crystal & symmetry & system & functional & result & experimental value \\
\hline
LiRu$_2$Nb & Fm$\bar{3}$m & - & DFT-PBEsol & atomic volume 14 Å³/atom & - \\
Al$_2$GaB$_2$Sb$_5$ & R3m & 10% unlike-species pairs, R3m ordering & PET-OMAD-S (machine-learned potential) & E$_{rel}$ (reference: R3m ordering, 20% unlike pairs) 1.506 meV/atom & - \\
magnesium acetylide & P4$_2$/mnm & (001) in-plane biaxial strain of +1.6% & DFT-PBEsol & median of the optical transition energies 6.402 eV; elastic strain energy 4.107 meV/atom; average in-plane normal stress (+ tensile, − compressive) 3.357 GPa & - \\
MoRuAl & P-6m2 & - & DFT (LDA) & theoretical bandgap energy 0.0 eV & - \\
TiZnCu$_2$S$_2$Se$_2$ & Fmm2 & - & BEEF-vdW & heat of formation -0.7 eV atom⁻¹ & - \\
Ga$_6$P$_2$BiSb$_3$ & P3m1 & - & DFT-r2SCAN & reflectance at 589 nm 39.29 %; n(589 nm) 4.248; optical extinction coefficient at a wavelength of 589 nm 0.668; n(193 nm) 1.009; optical extinction coefficient at a wavelength of 193 nm 2.494 & - \\
InLuSr$_2$Te$_4$ & P2/m & - & PET-OMat-S (machine-learned potential) & heat of formation -1.3 eV atom⁻¹ & - \\
eta-Sn$_4$Au & Ccce & (001) in-plane biaxial strain of +1% & PET-MAD-S 1.6 (machine-learned potential) & atomic volume 26 Å³/atom & unstrained Sn4Au (Aea2): volume 24.84 Å³/atom (diffraction) \\
FeLa$_3$O$_6$ & Cmc2$_1$ & - & DFT-PBEsol & total magnetic moment per atom 0.5 μ_B/atom & - \\
Nb2MoAl & Pm-3m & - & DFT-PBEsol & atomic volume 17 Å³/atom & - \\
Y$_2$C$_3$N$_6$ & C2/m & - & DFT-r2SCAN & atomic volume 13 Å³/atom & - \\
VMg$_2$O$_3$ & Immm & ε_[010] = -2%, uniaxial & DFT-HSE06 & total magnetic moment per atom 0.0 μ_B/atom & - \\
PbSnV$_6$ & Pm$\bar{3}$ & - & DFT-PBEsol & theoretical bandgap energy 0.0 eV & - \\
Fr$_5$BrClI$_3$ & P$\bar{1}$ & 42% unlike-species pairs, P1 ordering & PET-MAD-S 1.6 (machine-learned potential) & heat of formation -1.9 eV atom⁻¹ & - \\
LaZnSi & P-6m2 & - & DFT-PBEsol & Debye characteristic temperature from elastic data 378.1 K & - \\
Sc$_3$B$_2$N$_5$ & I$\bar{4}$m2 & - & DFT-r2SCAN & electron effective mass m* 0.68 m_e & - \\